{"compound": "MnNa2Ge2Se6", "space_group": "I4/mcm, #140", "method": "optB86b-vdW", "formation energy [eV/atom]": -0.56}
{"compound": "Ru2Ge3", "space_group": "P-4c2, #116", "method": "B3LYP", "volume [Å³/atom]": 15.8, "experimental value": "volume = 14.76 Å³/atom (diffraction)"}
{"compound": "AlH3", "space_group": "R-3c", "method": "SCAN", "lattice constant a [Å]": 4.415, "lattice constant c [Å]": 11.728, "experimental value": "a = 4.449, c = 11.804 Å (powder)"}
{"compound": "chalcopyrite AgGaS2", "space_group": "I-42d", "method": "HSE06", "lattice constant a [Å]": 5.770, "lattice constant c [Å]": 10.461, "experimental value": "a = 5.755, c = 10.28 Å (chalcopyrite, 298 K)"}
{"compound": "NaI", "space_group": "Fm-3m, #225", "method": "PBE+D3", "TO phonon at Γ [cm⁻¹]": 128, "experimental value": "zone-centre TO phonon = 117 cm⁻¹ (infrared reflectivity oscillator fit)"}
{"compound": "YBCO-124 (Ba2YCu4O8)", "method": "vdW-DF2", "elastic constant C33 [GPa]": 154, "elastic constant C44 [GPa]": 7.6, "elastic constant C66 [GPa]": 44.1}
{"compound": "ZrB12", "space_group": "Fm-3m, #225", "method": "HSEsol", "formation energy [eV/atom]": -0.23}
{"compound": "NbBr5", "space_group": "P-1, #2", "system": "on the r2SCAN+rVV10 structure", "method": "B3LYP", "remark": "it relaxed far from the starting structure", "computed band gap [eV]": 2.77, "experimental value": "NbBr5 (phase not stated): band gap = 2.0 eV"}
{"compound": "Rb3Sb2Br9", "space_group": "P-3m1, #164", "method": "r2SCAN", "formation energy [eV/atom]": -1.29}
{"compound": "B33 PtZr", "method": "PBE", "formation energy [eV/atom]": -1.11, "experimental value": "formation enthalpy = -190 kJ/mol"}
{"compound": "α-Gd", "method": "rVV10", "spin moment of Gd [μB]": 7.20, "experimental value": "ordered moment = 6.44 μB (single crystal, for Gd, local 4f moment by spin density integration, below saturation at unstated measurement temperature, excludes conduction electron polarization, polarized neutron diffraction)"}
{"compound": "ZnBr2", "space_group": "I41/acd, #142", "method": "r²SCAN-L", "computed band gap [eV]": 3.60}